{"compound": "Ni2Cu5(100) surface", "space_group": "C2/m, no. 12", "system": "t_film = 7.9 Å", "method": "PBE", "surface energy [J/m2]": 1.86}
{"compound": "HfWO4(010) surface", "space_group": "Cmmm, no. 65", "system": "t_film = 6.9 Å", "method": "r2SCAN", "density of states within about 0.2 eV of the Fermi level [states/eV per atom]": 0.397}
{"compound": "CdSnSiGeO7", "space_group": "P1, no. 1", "method": "r2SCAN", "formation energy [eV/atom]": -2.10}
{"compound": "HfNF(100) surface", "space_group": "Pmn2_1, no. 31", "system": "t_film = 8.3 Å", "method": "HSEsol", "ionization potential [eV]": 5.04}
{"compound": "TiNb2MoN4", "space_group": "P-6m2", "system": "(11-20) surface, 5.8 Å film", "method": "PBE", "density of states within about 0.2 eV of the Fermi level [states/eV per atom]": 0.693}
{"compound": "ordered Zr0.5Ti0.5Si", "space_group": "Pmn2_1, no. 31", "system": "zirconium-site hafnium (HfZr), x_Hf = 12.5%", "method": "PBE", "lattice constant a [Å]": 3.725, "lattice constant b [Å]": 6.765, "lattice constant c [Å]": 5.179, "mean distance from the doped site to its 7 nearest neighbours [Å]": 2.769, "change in volume per atom [%]": -0.243}
{"compound": "ordered Rb3P0.5As0.5(11-20) surface", "space_group": "P-6m2, no. 187", "system": "t_film = 6.1 Å", "method": "PBE", "remark": "doubtful: the cells may differ in a second way, such as a distortion that only some of them made, so their differences needn't come from the stated change", "surface energy [J/m2]": 0.10}
{"compound": "Hf2TiCN2", "space_group": "P3m1", "system": "Se substituting for C, 1 in 4", "method": "PBE", "remark": "doubtful: it includes the strain energy of another functional's geometry", "substitution energy [eV]": 2.46}
{"compound": "L10 NiFe", "system": "neutral oxygen in an interstitial position (O_{i}), 32-atom supercell, Ni-rich conditions", "method": "PBEsol", "formation energy [eV]": 0.39}
{"compound": "1T-SnSSe", "system": "nanosheet, number of layers: 1", "method": "PBE+D3(BJ)", "calculated band gap [eV]": 0.92, "experiment": "SnSSe (alloy, P-3m1): band gap = 1.59 eV (nanostructure, diffuse reflectance)"}
{"compound": "defect chalcopyrite cadmium selenogallate", "system": "neutral gallium vacancy (VGa) (site 1 of 2), 35-atom supercell", "method": "PBEsol", "largest spin moment on one atom [μB]": 0.198}
{"compound": "B1 indium monoarsenide(001) surface", "system": "t_film = 11.5 Å", "method": "PBE+D3(BJ)", "work function [eV]": 4.52, "experiment": "InAs (F-43m): work function = 4.55 eV (300 K, photoelectric emission)"}